Compound, Symmetry, Case, Functional, Remark, Result, experiment
LiB2C2, P-3m1, -, DFT-r2SCAN, -, formation energy 0.0 eV/atom, -
BiHg2F5, Cm, -, DFT-r2SCAN, -, formation energy -1.9 eV/atom, -
cubic plumbous fluoride, -, -, DFT-r2SCAN, -, high-frequency dielectric constant ε_∞ (r2SCAN) 3.19, "electronic permittivity = 2.9 (fluorite, approximate value)"
Ni3GaTe2, P63/mmc, -, r²SCAN+rVV10, -, density 7.68 g/cm^3; formation energy ΔE_cp relative to the most competing phases -10 meV per atom; energy of cohesion 4.11 eV/atom; density of states at the Fermi level 0.61 per eV per atom, -
Mg2IrH3, P4/mmm, -, anisotropic Eliashberg theory in r²SCAN, -, anisotropic Migdal–Eliashberg critical temperature T_c calculated with r²SCAN 0.0 K, -
CaYS2, R-3m, -, "phonons alone in PBEsol, at 300 K", -, 300 K mean free path of conduction electrons 8.5 nm, -
Sr6Y2NiPt, Amm2, -, DFT-r2SCAN, -, calculated energy band gap 0.0 eV, -
NaCrTe2, P-3m1, -, DFT-r2SCAN, the magnetic order is undecided, total magnetic moment per atom 0.0 μB per atom, "saturation moment per atom = 0.65 μB (single crystal, in a saturating field, 2 K, SQUID magnetometry)"
BaBiPo2Te, P4/nmm, -, r²SCAN+rVV10, -, formation energy -0.9 eV/atom, -
YCo3O6, C2/m, temperature: 300, DFT-r2SCAN, -, "κ_L along the highest-κ direction at 300 K (r2SCAN, BTE) 44.50 W/(m K); isotropic average of the lattice thermal conductivity tensor at 300 K without isotopic disorder (phonon Boltzmann equation, r2SCAN meta-GGA) 31.36 W/(m K); four-phonon scattering rate of heat-carrying phonons normalized to their total rate at 300 K (Boltzmann equation, r2SCAN functional) 4 %; thermal-conductivity-weighted median phonon mean free path at 300 K from r2SCAN BTE calculations 36.1 nm", -
MgZn2O3, P-3m1, "temperature: 300, carriers: electrons, doping: 19", r²SCAN's bands with HSE06's correction to the gap (without spin-orbit coupling), -, calculated energy gap E_g of the underlying band structure 3.74 eV, -
sodium lithium sulfate, P1, -, DFT-r2SCAN, -, total magnetic moment per atom 0.0 μB per atom, -